First-principles data

SevenNet-0 (machine-learned potential) run on Ga2AlAs2Sb (space group Cm) finished: E_f = -0.3 eV per atom
PET-OMAD-S (machine-learned potential) run on LaSbTe (space group P4/nmm) finished: volume per atom = 31 Å³/atom
r2SCAN meta-GGA run on Bi4Te2Se (space group R-3m), neutral Bi-on-Te antisite (Bi_Te), supercell of 28 atoms finished: calculated largest energy gap near the Fermi level = 0.331 eV, calculated gap between the highest occupied and lowest unoccupied levels = 0.000 eV
DFT-LDA run on CuAsN2 (space group I-42d), (110) surface, 4.8 Å film finished: E_vac − EF = 5.5 eV
GGA-PBEsol run on BN, (110) film, about 8 Å thick, with aluminum in place of the outermost boron finished: mean nearest-neighbour (NN) spacing = 1.598 Å, out-of-plane distance between the outermost atoms = 6.922 Å, substituent–host NN distance in the slab = 1.806 Å
GGA-PBE run on WRh3 (space group P63/mmc) finished: cell length a = 5.505 Å, lattice parameter c = 4.375 Å, ρ = 14.25 g/cm^3, mean nearest-neighbour (NN) spacing = 2.703 Å, minimum distance between any two atoms = 2.703 Å; vs experiment: a = 5.453, c = 4.35 Å (diffraction)
GGA-PBEsol run on Ga5BP6 (space group P3m1), C-for-P substitution (C_P) (site 3 of 6), 1 out of 18 finished: energy of substitution = 2.0 eV
r2SCAN meta-GGA run on TaC, (001) film, about 11 Å thick, with niobium in place of the outermost tantalum finished: density of electronic states g(E) within roughly 0.2 eV on either side of the Fermi level = 0.314 states/eV per atom
PBE+D3(BJ) run on ilmenite MgSnO3, (0001) surface, t_film = 14.1 Å finished: ionization potential = 6.1 eV
DFT-LDA run on Ge3Si3N8 (space group C2), In-for-Si substitution (In_Si) (site 2 of 2), 1 out of 6 finished: energy of substitution = 4.4 eV
r²SCAN+D3(BJ) run on PdPtSTe (space group R3m), sheet, 1 ML finished: mean nearest-neighbour (NN) spacing = 2.460 Å, out-of-plane distance between the outermost atoms = 3.786 Å, cell length a = 3.786 Å
GGA-PBE run on umangite (Cu3Se2), (100) surface, t_film = 6.4 Å finished: E_vac − EF = 5.4 eV
WC run on Cd2SeS (space group P-4m2) finished: volume per atom = 26 Å³/atom
GGA-PBEsol run on SrNdCoO4 (space group I4mm) finished: cell length a = 3.734 Å, lattice parameter c = 12.04 Å, ρ = 7.019 g/cm^3, mean nearest-neighbour (NN) spacing = 2.043 Å, average distance from Co to its 6 nearest neighbors = 1.913 Å
GGA-PBE run on Sr2N (space group R-3m), (11-20) surface, t_film = 5.8 Å finished: E_vac − EF = 2.3 eV
PBE0@PBE run on Zn2SSe (space group P3m1) finished: calculated largest energy gap near the Fermi level = 3.377 eV, calculated gap between the highest occupied and lowest unoccupied levels = 3.377 eV
DFT-LDA run on WN (space group P63mc), (10-10) surface, t_film = 5.1 Å finished: E_vac − EF = 5.2 eV; vs experiment: WN (phase not stated): work function 5 eV (capacitor top electrode material)
r2SCAN meta-GGA run on AgIn (space group C2/m), (100) surface, t_film = 7.2 Å finished: mean nearest-neighbour (NN) spacing = 2.935 Å, height difference between the highest and lowest nuclei in the film = 5.229 Å, minimum distance between any two atoms = 2.866 Å
r2SCAN meta-GGA run on orthorhombic W2C finished: density of electronic states g(E) within roughly 0.4 eV on either side of the Fermi level = 0.449 states/eV per atom
GGA-PBE run on Y2RhZn (space group P4/mmm), neutral Rh-on-Zn antisite (Rh_Zn), supercell of 32 atoms finished: average outward breathing displacement of the defect's nearest neighbours = -0.061 Å, maximum host-atom displacement = 0.062 Å
GGA-PBE run on Al2TeSe, sheet finished: calculated largest energy gap near the Fermi level = 1.863 eV, calculated gap between the highest occupied and lowest unoccupied levels = 1.863 eV
optB86b-vdW run on TaMoS4, sheet finished: density of electronic states g(E) within roughly 0.4 eV on either side of the Fermi level = 0.431 states/eV per atom
GGA-PBEsol run on SnGeS2TeSe, sheet (remark: doubtful: the cell and its end members may not have kept one structure) finished: alloy formation energy referenced to the corresponding SnGeS2Se2 and SnGeS2Te2 sheets = 13.89 meV per atom
WC run on In2AlN3, (100) film, about 10 Å thick (on the ordered crystal's own axes), with Sb for the outermost In finished: electron affinity (EA) = 3.0 eV